Calculated properties

HfZr2N3 in C2/m, C2/m chemical order, 50% hetero-pairs by PBE → average DOS within approximately ±0.4 eV of the Fermi level 0.299 states/eV per atom
HInO2 in Pmn21 by r2SCAN → mean atomic volume 10.0 Å3/atom [lab value: volume 9.80 Å³/atom (diffraction)]
Hf3TiO8 in Cmmm by r2SCAN → formation energy from the elements -3.64 eV atom⁻¹
BTaC2 in P63mc by RPBE → lowest ω_opt(Γ) (< 0 if imaginary) -79.88 cm^-1
rocksalt ytterbium(II) sulfide in Fm-3m by PBE → CBM effective mass 0.36 m_e
Ge2CO6 in C2, shear strain of +4.5% between the [010] and [100] directions by HSE06@PBE → computed energy gap 5.68 eV
rutile TiO2 in P42/mnm by PET-MAD-S 1.6 (machine-learned potential) → elastic stiffness constant C44 122.2 GPa, polycrystalline Poisson's ratio ν (Hill average) 0.269 [lab value: C44 124 GPa (rutile, 298 K), Poisson's ratio 0.27 (rutile, ceramic, fully dense)]
YSc2N3 in Cmcm, -0.75% strain applied along the [010] axis by HSE06 → computed Eg^dir 1.546 eV